Simulation summary

With DFT-PBEsol, we obtain for Sc3AlN4 in Cmmm (+1% uniaxial strain along [001]) a calculated band-gap energy of 0.1 eV. With HSEsol, we obtain for PbTiO3 in Pm-3m, No. 221 (constrained to the PbZrO3 lattice) a calculated band-gap energy of 2.7 eV. Calculations on Al3P2As in Imm2, No. 44 with HSE06@PBE yield a calculated band-gap energy of 2.1 eV. Calculations on ordered In0.5Ga0.5S in P63mc, No. 186 (under biaxial strain of +3% in the (0001) plane) with DFT (LDA) yield a calculated band-gap energy of 0.3 eV. With PBE+D3(BJ), we obtain for SnPbGe2 in P-4m2 (+1.5% uniaxial strain along [100], other dimensions held) a calculated band-gap energy of 0.0 eV. With GLLB-SC, we obtain for kesterite Cu2ZnSnS4 (+1% [001] uniaxial strain) a calculated band-gap energy of 1.2 eV. Experiment gives unstrained NaCl (Fm-3m) a band gap of 9.0 eV. With DFT-HSE06, we obtain for rock-salt NaCl in Fm-3m (on the lattice of AgCl) a calculated band-gap energy of 6.7 eV. As measured, unstrained Ni (Fm-3m) has a band gap of 0 eV (a metal, no gap). With WC, we obtain for fcc Ni (under biaxial strain of +0.75% in the (001) plane) a calculated band-gap energy of 0.0 eV.